* ZrSe2 [R-3m]: optB86b-vdW (remark: without LO-TO splitting) top zone-centre optical mode 243 cm-1
* Ge2HfO4 [No. 135]: MACE-MPA-0 (machine-learned potential) (remark: without LO-TO splitting) top zone-centre optical mode 605 cm-1
* Cd2SnGeAs4 [I-4]: PET-MAD-S 1.6 (machine-learned potential) (remark: without LO-TO splitting) top zone-centre optical mode 246 cm-1
* Pb3SnS2Se2 [No. 65], pressurized to 4 GPa: LDA (remark: without LO-TO splitting) top zone-centre optical mode 236 cm-1
* beta-BeO, pressurized to 10 GPa: r²SCAN (remark: without LO-TO splitting) top zone-centre optical mode 1022 cm-1; vs lab value: BeO (bromellite, P63mc) at ambient pressure: highest zone-centre phonon = 1097 cm⁻¹ (Raman)
* Cd2Zn2Se3Te [No. 6]: Stillinger-Weber (force field) (remark: without LO-TO splitting) top zone-centre optical mode 307 cm-1
* FePtRhGe [No. 216]: HISS (remark: doubtful: the run may have ended in a false, metastable or unconverged electronic or spin state; without LO-TO splitting) top zone-centre optical mode 227 cm-1
* SiGe5Sb8 [No. 9]: PET-MAD-S 1.6 (machine-learned potential) (remark: without LO-TO splitting) top zone-centre optical mode 323 cm-1
* Fr2NbOF5 [I4mm]: r²SCAN (remark: without LO-TO splitting) top zone-centre optical mode 889 cm-1
* W3Si4 [No. 139], shear strain of +1.12% between the [110] and [001] directions: GGA-PBEsol (remark: without LO-TO splitting) top zone-centre optical mode 439 cm-1
* InAlP2 [No. 122], biaxial ε∥ = -3%, (001) plane: r²SCAN (remark: without LO-TO splitting) top zone-centre optical mode 460 cm-1
* Zr2AuAs4 [No. 115], with the lattice vectors of Zr2CuAs4: GGA-PBEsol (remark: without LO-TO splitting) top zone-centre optical mode 249 cm-1
* ZrSn2S3Se3 [No. 156], uniaxially strained by +1.5% along [11-20], zero transverse strain: PET-MAD-S 1.6+D3(BJ) (machine-learned potential) (remark: without LO-TO splitting) top zone-centre optical mode 330 cm-1
* LiO [C2/m]: GGA-PBEsol (remark: without LO-TO splitting) top zone-centre optical mode 880 cm-1; vs lab value: LiO (P63/mmc): highest zone-centre phonon = 790 cm⁻¹ (powder, Raman)
* BeZnSe2 [No. 33], pressurized to 1.5 GPa: r²SCAN (remark: without LO-TO splitting) top zone-centre optical mode 524 cm-1
* Ba3PbSn2O9 [No. 164]: GGA-PBEsol (remark: without LO-TO splitting) top zone-centre optical mode 726 cm-1
* AgCuZn4 [C2/m]: PET-OMat-S (machine-learned potential) (remark: without LO-TO splitting) top zone-centre optical mode 197 cm-1
* Hf5Ni [No. 123]: GGA-PBEsol (remark: without LO-TO splitting) top zone-centre optical mode 147 cm-1
* IrPdSi [No. 216]: GGA-PBEsol (remark: without LO-TO splitting) top zone-centre optical mode 366 cm-1
* ZnPb2Se3 [No. 164]: HSE06 (remark: without LO-TO splitting) top zone-centre optical mode 165 cm-1
* MgVO3 [No. 63], -1% [001] uniaxial strain: HISS (remark: without LO-TO splitting) top zone-centre optical mode 1046 cm-1
* Hf2SnPtSe8 [No. 10]: r²SCAN+D3(BJ) (remark: without LO-TO splitting) top zone-centre optical mode 246 cm-1
* Ag2ScF5 [No. 71]: PET-MAD-S 1.6 (machine-learned potential) (remark: without LO-TO splitting) top zone-centre optical mode 516 cm-1
* Ga2AlIn2Sb5 [No. 160]: r²SCAN (remark: without LO-TO splitting) top zone-centre optical mode 318 cm-1
* YFe2Si2 [No. 139]: GGA-PBEsol (remark: without LO-TO splitting) top zone-centre optical mode 432 cm-1
* Ti3Ag [Pm-3n], -1% biaxial strain in the (001) plane: HSE06 (remark: without LO-TO splitting) top zone-centre optical mode 314 cm-1
* NiCu2 [No. 12]: r²SCAN (remark: without LO-TO splitting) top zone-centre optical mode 278 cm-1
* Ga3Al2As3P2 [No. 8], shear strain of +1.5% between the [001] and [010] directions: MACE-MPA-0 (machine-learned potential) (remark: without LO-TO splitting) top zone-centre optical mode 410 cm-1
* Li3CuCl4 [No. 160]: PET-OMat-S (machine-learned potential) (remark: without LO-TO splitting) top zone-centre optical mode 399 cm-1
* Hf3ZrTi2N6 [No. 123]: PET-OMat-S (machine-learned potential) (remark: without LO-TO splitting) top zone-centre optical mode 605 cm-1
* CaAgZn2Al [No. 44]: MACE-MPA-0 (machine-learned potential) (remark: without LO-TO splitting) top zone-centre optical mode 212 cm-1
* W2NiAl3 [No. 166], -4.5% [0001] uniaxial strain: r²SCAN (remark: without LO-TO splitting) top zone-centre optical mode 595 cm-1